First-principles data

[r²SCAN] Ga3 Mn1 Ni2 (space group No. 123) (remark: not the ground state): calculated VBM–CBM gap = 0.00 eV
[r²SCAN] Be3Zn3Se4Te2 (space group P3m1): directional harmonic mean hole mass ⟨1/mh*⟩⁻¹ = 0.331 m_e
[r²SCAN] Mn1 Ni1 Pt6 V1 (space group No. 42) (remark: doubtful): enthalpy of formation = -0.45 eV per atom
[BLYP] Mo1 O8 Sr1 Tl2 W1 (space group No. 160): electron effective mass m* = 2.20 m_e
[SCAN] ordered Cs0.5Rb1.5PtSb2 (space group No. 38): calculated minimum direct energy gap = 0.840 eV
[optB86b-vdW] Au1 Ni5 Pt4 (space group No. 123), FM: density of states N(E) averaged over approximately EF ± 0.4 eV = 1.465 states/eV per atom, spin polarization near the Fermi level = -33.63 %, maximum site-projected spin moment = 0.693 μB
[r²SCAN] C1 La1 N2 O2 Y1 (space group No. 156): V/N = 15.3 Å^3/atom
[LDA] Cl1 Cs1 Ge1 O6 (space group No. 149): electron effective mass m* = 0.67 m_e
[SevenNet-0+D3(BJ) (machine-learned potential)] C7H9NO2S (space group P1): V/N = 9.2 Å^3/atom; vs experiment: volume = 10.14 Å³/atom (295 K, diffraction)
[PBEsol+SOC] C1 Cr2 Pt1 W1 (space group No. 123), +0.5% (001) biaxial strain: density of states N(E) averaged over approximately EF ± 0.4 eV = 0.921 states/eV per atom, maximum site-projected spin moment = 1.307 μB, largest absolute orbital contribution to an atom's magnetic moment = 0.009 μB
[PBEsol] Ga2 Ge1 Mn5 (space group No. 119), (001) in-plane biaxial strain of +2%, no out-of-plane cell relaxation (remark: not the ground state): magnetic moment = 0.00 μ_B/atom
[HSE06+BSE] carbon diselenide (CSe2) (space group No. 205): binding energy Eb of the lowest-energy direct exciton = 1.753 eV